DFT results

We ran rVV10 on C8H6I2N2 [Pca21] and found that its lowest zone-centre optic mode frequency (negative when imaginary) is 12.99 cm-1. We ran DFT-PBEsol on ordered BaMg0.75Zn0.25 [P4/mmm] and found that its electronic DOS in a window of about ±0.2 eV centered on the Fermi energy is 0.829 states/eV per atom, its Voigt–Reuss–Hill shear modulus is 12.62 GPa, its Young's modulus (Voigt–Reuss–Hill average) is 31.03 GPa, its C11 is 28.79 GPa, its C12 is 12.69 GPa and its C13 is 15.39 GPa. We ran DFT (r2SCAN) on La4N2O3 [C2/m] (+2.4% biaxial strain in the (001) plane, other dimensions held) and found that its elastic strain energy is 12.87 meV atom⁻¹ and its mean in-plane stress σ_∥ (positive = tensile) is 4.412 GPa. Experiment gives unstrained CaC2 (P-1) a volume of 16.32 Å³/atom (diffraction). When CaC2 [I4/mmm] (+3% biaxial strain in the (001) plane) is calculated with DFT-PBEsol, the volume is 16.3 A^3/atom. When MgY2Zn2Cd2 [P1] is calculated with HSE03 (remark: doubtful: it includes the strain energy of another functional's geometry), the configurational energy (C2/m ordering taken as zero) is 9.497 meV atom⁻¹. When AgPSe [Pnma] (-1.6% biaxial strain in the (001) plane) is calculated with DFT (LDA), the electronic DOS in a window of about ±0.4 eV centered on the Fermi energy is 0.134 states/eV per atom. We ran revTPSS on FeNi2Co9N3 [P-3m1] and found that its electronic DOS in a window of about ±0.4 eV centered on the Fermi energy is 1.040 states/eV per atom, its DOS spin polarization near E_F is -71.07 % and its max. atomic spin moment m_s is 3.068 Bohr magnetons. We ran DFT-PBEsol on VFe5S8 [Pm] (at 5 GPa) and found that its electronic DOS in a window of about ±0.4 eV centered on the Fermi energy is 0.685 states/eV per atom. When W2MoSiC4 [P3m1] (P3m1-type order, 10% pairs of dissimilar atoms) is calculated with LAK, the electronic DOS in a window of about ±0.4 eV centered on the Fermi energy is 0.474 states/eV per atom. When Mo6Al7 [R-3m] is calculated with EAM (force field) (remark: doubtful: it relaxed to a cell whose proportions differ from the given one's by over 8%), the volume is 16.2 A^3/atom. When Cs3KO8 [C2] is calculated with DFT (r2SCAN) (remark: without LO-TO splitting), the ω_max(Γ) is 1205 cm-1. We ran MACE-MPA-0 (machine-learned potential) on GeSi5 [P2/c] (+1% (001) biaxial strain) and found that its volume is 21.1 A^3/atom. We ran HSE12 on Pb3CdTe4 [R-3m] and found that its calculated E_g (direct) is 1.381 eV. When La2InO2 [I4/mmm] (+1.6% biaxial strain in the (001) plane, other dimensions held) is calculated with DFT (r2SCAN), the elastic strain energy is 5.335 meV atom⁻¹ and the mean in-plane stress σ_∥ (positive = tensile) is 2.040 GPa. When MoV3S6Se2 [C2/m] is calculated with PET-MAD-S 1.6 (machine-learned potential) (remark: without LO-TO splitting), the ω_max(Γ) is 389 cm-1. When CdSn3S3Se [R3m] (on the lattice of CdPb3S3Se) is calculated with DFT (r2SCAN), the calculated E_g (direct) is 0.870 eV. We ran r²SCAN+D3(BJ) on C13H10N4S5 [C2] (remark: without LO-TO splitting) and found that its ω_max(Γ) is 3424 cm-1. When LaAsS [Pnma] is calculated with hybrid DFT (HSE06) (remark: doubtful: it includes the strain energy of another functional's geometry), the E_form is -1.85 eV/atom. We ran DFT-PBEsol on BaSrCuO2F2 [Cmcm] and found that its lowest zone-centre optic mode frequency (negative when imaginary) is 96.39 cm-1. When MgAgCl3 [P21/m] is calculated with PET-OMAD-S (machine-learned potential) (remark: without LO-TO splitting), the ω_max(Γ) is 340 cm-1. When ordered Zn0.4Mg0.6S0.8Se0.2 [R3m] is calculated with DFT-PBEsol, the E_form is -1.11 eV/atom. We ran hybrid DFT (HSE06) on ordered MnS0.25Se0.75 [Amm2] (remark: not the ground state) and found that its calculated band-gap energy is 1.68 eV. When HfSn3O8 [Cmmm] is calculated with DFT-PBEsol, the ε(0) is 14.5. We ran DFT (r2SCAN) on KZn2F5 [Immm] and found that its conduction-band effective mass is 0.49 m_e. We ran DFT-PBEsol on Hg3S2Se [P63mc] and found that its volume is 26.6 A^3/atom. We ran DFT-PBEsol on MgZn2Se3 [I-4m2] and found that its conduction-band effective mass is 0.12 m_e. We ran DFT-PBEsol on RbIF [I4/mmm] (in the CsIF lattice) and found that its calculated band-gap energy is 1.55 eV. When ordered BaSe0.4S0.4Te0.2 [Immm] is calculated with hybrid DFT (HSE06), the E_form is -2.22 eV/atom. We ran DFT (r2SCAN) on WAu4 [I4/m] (ε = +2% along [100], all other strain components zero) and found that its calculated band-gap energy is 0.00 eV. When ordered SrZr0.5Ti0.5O3 [Fm-3m] is calculated with DFT (r2SCAN), the cell parameter a is 8.048 angstrom, the volumetric mass density is 5.228 g cm⁻³ and the average nearest-neighbor distance ⟨d_NN⟩ is 2.143 angstrom. When Ga6BAs7 [R3m] is calculated with DFT-PBEsol, the calculated band-gap energy is 0.00 eV. When Pd7Al3 [C2/m] (-1.6% (010) biaxial strain) is calculated with MEAM (force field), the volume is 13.6 A^3/atom.